We ran DFT-PBEsol on Mg4Sn2SiGeN8 in P1, triclinic and found that its calculated band gap is 1.8 eV.
When the (0001) facet of ordered Sn0.5Ge0.5 in R-3m, rhombohedral (21.5 Å film, hydrogen-capped) is calculated with DFT (LDA), the calculated band gap is 0.0 eV.
When the (100) facet of orthorhombic magnesium silicon nitride (13.2 Å film) is calculated with PBE0@PBE, the calculated band gap is 4.3 eV. When bulk MgSiN2 (wurtzite-type superstructure, orthorhombic, Pna21) is measured, the band gap is 5.6 eV (powder, X-ray absorption and emission spectroscopy).
When ordered Ga0.75Al0.25As in Pm, monoclinic is calculated with HSE06@PBE, the calculated band gap is 1.5 eV. In the lab, Ga0.75Al0.25As (alloy, F-43m) shows a band gap of 1.81 eV (film, 300 K, direct, reflectivity).